{"formula": "Al4P3As", "sg": "P-4m2", "case": "neutral As vacancy, under +1.5% of biaxial strain in the (001) plane, 32-atom cell", "xc": "PBEsol", "maximum atom-resolved spin moment [μ_B]": 0.053}
{"formula": "V2Mn2O7", "sg": "C2/m", "xc": "r²SCAN", "maximum atom-resolved spin moment [μ_B]": 3.830, "lab value": "V2Mn2O7 (alpha, triclinic, P-1): ordered moment 5.19 μB (single crystal, for Mn, 4 K, single-crystal neutron diffraction refinement)"}
{"formula": "CrLiO2", "sg": "C2/m", "xc": "r²SCAN", "maximum atom-resolved spin moment [μ_B]": 2.805, "lab value": "CrLiO2 (R-3m): ordered moment 2.68 μB (for Cr, give or take 0.13)"}
{"formula": "Ge18Si23P", "sg": "Cm", "xc": "SCAN", "remark": "doubtful", "maximum atom-resolved spin moment [μ_B]": 0.004}